First-principles data

HSE predicts that δ-Mn2GeO4 (remark: not the ground state) has an a-axis lattice constant of 5.259 Å, a b of 9.293 Å, a unit-cell parameter c of 2.957 Å, a calculated density of 5.665 g/cm³, an average distance from each atom to its closest neighbor of 1.966 Å and a minimum interatomic distance of 1.862 Å. Experiment gives it a = 5.257, b = 9.27, c = 2.951 Å (X-ray diffraction, on the paper's own axes) and a density of 5.68 g/cm³ (δ, Sr2PbO4 type, X-ray density).
HSE predicts that substitutional Sc on the Zn site in hexagonal ZnTe [No. 186] (1 in every 18 substituted) (remark: doubtful) has a net spin magnetization integrated over the cell of 1 Bohr magnetons.
vdW-DF2 gives the (11-20) surface plane of Ir2CoPt [No. 160] (8.1 Å thick film) (remark: doubtful: it includes the strain energy of another functional's geometry) an E_surf of 1.99 J/m2.
GAM gives the (0 1 0) surface plane of Sr2Pt2In [No. 15] (11.9 Å thick film) an electron work function of 3.03 eV.